PBE+D3(BJ) predicts that S (Pbam) (+1% uniaxial strain along [001]) (remark: doubtful) has a unit cell dimension a of 4.294 Å, a length of lattice vector b of 7.590 Å, a mean nearest-neighbour distance of 2.011 Å, a d_min(S–first shell) of 2.011 Å and a longest S bond length in the first coordination shell of 2.011 Å.
rev-vdW-DF2 gives monoclinic ordered Sn0.75Ge0.25O (Cm) (at 4 GPa) a unit cell dimension a of 4.799 Å, a length of lattice vector b of 4.612 Å, a c of 11.18 Å, a density of 6.613 g/cm³, a mean nearest-neighbour distance of 2.070 Å and a d_min(Ge–first shell) of 1.926 Å.
PBEsol predicts that L12 NbRu3 (Pm-3m) (at 10 GPa) has a unit cell dimension a of 3.807 Å, a density of 11.92 g/cm³, a mean nearest-neighbour distance of 2.692 Å, a d_min(Ru–first shell) of 2.692 Å, a longest Ru bond length in the first coordination shell of 2.692 Å and a change in cell volume of -3.127 %.
rev-vdW-DF2 gives rhombohedral ordered Ge0.2Si0.8C (R3m) (at 6 GPa) a unit cell dimension a of 2.682 Å, a c of 50.11 Å, a density of 3.910 g/cm³, a mean nearest-neighbour distance of 1.872 Å, a d_min(Ge–first shell) of 2.556 Å and a longest Ge bond length in the first coordination shell of 2.682 Å.
PBE predicts that Hf3ZrN4 (Cmmm) (+2% biaxial strain in the (001) plane) has a unit cell dimension a of 6.570 Å, a length of lattice vector b of 9.281 Å, a c of 3.173 Å, a density of 11.72 g/cm³, a mean nearest-neighbour distance of 2.273 Å and a d_min(N–first shell) of 2.244 Å.
PBE gives rhombohedral ordered In0.5Al0.5Sb (R3m) (at 2 GPa) a unit cell dimension a of 4.481 Å, a c of 21.97 Å, a density of 5.025 g/cm³, a mean nearest-neighbour distance of 2.702 Å, a d_min(Al–first shell) of 2.657 Å and a longest Al bond length in the first coordination shell of 2.710 Å.
LDA predicts that FePtNi2 (Pmmm) (-1.2% biaxial strain in the (001) plane) has a unit cell dimension a of 2.551 Å, a length of lattice vector b of 3.432 Å, a c of 5.238 Å, a density of 13.34 g/cm³, a mean nearest-neighbour distance of 2.457 Å and a d_min(Pt–first shell) of 2.551 Å.
PBEsol gives millerite (NiS) (R3m) (+2% biaxial strain in the (0001) plane) a unit cell dimension a of 9.602 Å, a c of 3.047 Å, a density of 5.575 g/cm³, a mean nearest-neighbour distance of 2.239 Å, a d_min(Ni–first shell) of 2.239 Å and a longest Ni bond length in the first coordination shell of 2.528 Å. Measurements on unstrained NiS (millerite, R3m) find a = 9.61, c = 3.14 Å and a density of 5.5 g/cm³ (given as specific gravity).
PBEsol predicts that rhombohedral Ti4MoN5 (titanium molybdenum nitride) (R-3m) (-1.5% uniaxial strain along [0001]) has a unit cell dimension a of 2.983 Å, a c of 36.40 Å, a density of 6.348 g/cm³, a mean nearest-neighbour distance of 2.098 Å, a d_min(N–first shell) of 2.089 Å and a longest N bond length in the first coordination shell of 2.154 Å.
PBE+U gives tetragonal BaEu3I8 (barium europium iodide) (I4/mmm) a unit cell dimension a of 8.110 Å and a c of 16.21 Å.
rVV10 gives rhombohedral GePb2C2 (R3m) (at 1.5 GPa) a unit cell dimension a of 3.852 Å, a c of 50.91 Å, a density of 7.782 g/cm³, a mean nearest-neighbour distance of 2.104 Å, a d_min(Ge–first shell) of 1.968 Å and a longest Ge bond length in the first coordination shell of 2.462 Å.
PBEsol predicts that cubic AgNbO3 has a unit cell dimension a of 3.948 Å, a density of 6.715 g/cm³ and a mean nearest-neighbour distance of 2.137 Å. Measurements on it find a = 3.96 Å (cubic Pm-3m, 903 K). Measurements on AgNbO3 (perovskite type) find a density of 6.782 g/cm³ (X-ray cell volume).
r²SCAN+rVV10 gives CdCl2-type NiCl2 a unit cell dimension a of 3.444 Å, a c of 17.10 Å, a density of 3.675 g/cm³, a mean nearest-neighbour distance of 2.387 Å, a d_min(Ni–first shell) of 2.387 Å and a longest Ni bond length in the first coordination shell of 2.387 Å. When it is measured, a = 3.481, c = 17.3 Å (CdCl2 type, 298 K) and the density is 3.51 g/cm³ (298 K).
r2SCAN gives monoclinic InZnSiN3 (Cc) (+2.4% biaxial strain in the (001) plane) a unit cell dimension a of 9.983 Å, a length of lattice vector b of 5.776 Å, a c of 5.090 Å, a density of 5.665 g/cm³, a mean nearest-neighbour distance of 1.866 Å and a d_min(In–first shell) of 2.145 Å.
PBEsol gives In2SiGeO7 (Cm) (-1.6% uniaxial strain along [001]) a unit cell dimension a of 6.629 Å, a length of lattice vector b of 8.829 Å, a c of 4.771 Å, a density of 5.378 g/cm³, a mean nearest-neighbour distance of 1.762 Å and a d_min(O–first shell) of 1.612 Å.
PBEsol predicts that B27-TiB (-0.8% biaxial strain in the (001) plane) has a unit cell dimension a of 6.012 Å, a length of lattice vector b of 3.010 Å, a c of 4.543 Å, a density of 4.741 g/cm³, a mean nearest-neighbour distance of 2.055 Å and a d_min(Ti–first shell) of 2.318 Å. When TiB (Pnma) is measured, a = 6.14, c = 4.57 Å (polycrystal, Debye-Scherrer X-ray powder diffraction, on the paper's own axes). When unstrained TiB (Pnma) is measured, the density is 4.565 g/cm³ (X-ray density).